Computed values

- wurtzite AlAs: BLYP volume 24.3 Å³/atom; vs measured: AlAs (F-43m): volume 22.67 Å³/atom (diffraction)
- CoRu2Mo [P-6m2]: WC (remark: doubtful: it includes the strain energy of another functional's geometry) energy of formation 0.14 eV/atom
- SrAu6Ge [R-3m], (11-20) surface, 10.3 Å film: DFT-r2SCAN mean distance to the nearest neighbour 2.632 Å, distance between the film's outermost nuclei 9.364 Å, shortest distance between two atoms 2.478 Å
- ordered Ba0.75Ca0.25F2 [I4/mmm], neutral calcium-on-barium antisite (Ca_Ba) (site 2 of 2), 24-atom host supercell, chemical potentials taken from the elemental phases: rev-vdW-DF2 (remark: doubtful: it includes the strain energy of another functional's geometry) defect formation energy 0.07 eV
- NiPd2Sb6 [P-31m]: BEEF-vdW density of states within about 0.2 eV of the Fermi level 0.407 states/eV per atom
- Ga5Mn2Hf [C2/m], hafnium-site tantalum (Ta_Hf), 1 of 4 replaced: DFT-PBEsol (remark: doubtful: it relaxed to a cell whose proportions differ from the given one's by over 8%) substitution energy 1.11 eV
- Zn2Ni3Hf [P-3m1], (10-10) face, film 7.2 angstroms in thickness: DFT-HSE06 computed band gap 0.00 eV
- VIr3 [Pm-3m], Fe substituting for Ir, 16.7% Fe: DFT-r2SCAN (remark: doubtful) lattice constant a 3.796 Å, mean distance from the doped site to its 12 nearest neighbours 2.684 Å, change in volume per atom -1.098 %
- ZnLa2O2 [I4/mmm], neutral zinc monovacancy (V_Zn), 25-atom host supercell, chemical potentials taken from the elemental phases: DFT-r2SCAN defect formation energy 0.20 eV
- ordered In0.625Al0.375P [Cm], neutral indium monovacancy (V_In) (site 3 of 5), 32-site supercell: r2SCAN+rVV10 (remark: doubtful: the moment doesn't fit the electron count, so bands are partly filled on this k-mesh) net spin moment of the cell 1.222 μB, largest spin moment on one atom 0.435 μB
- GaPt4Si [P4/mmm], gallium-site germanium (Ge_Ga), 1 of 4 replaced: DFT-PBEsol (remark: doubtful) density of states within about 0.4 eV of the Fermi level 0.251 states/eV per atom
- Al3CuMg3Ge2 [P31m], neutral germanium-on-magnesium antisite (Ge_Mg), 27-site supercell: DFT-r2SCAN mean outward shift of the defect site's first shell of neighbours -0.001 Å, largest shift of a host atom 0.037 Å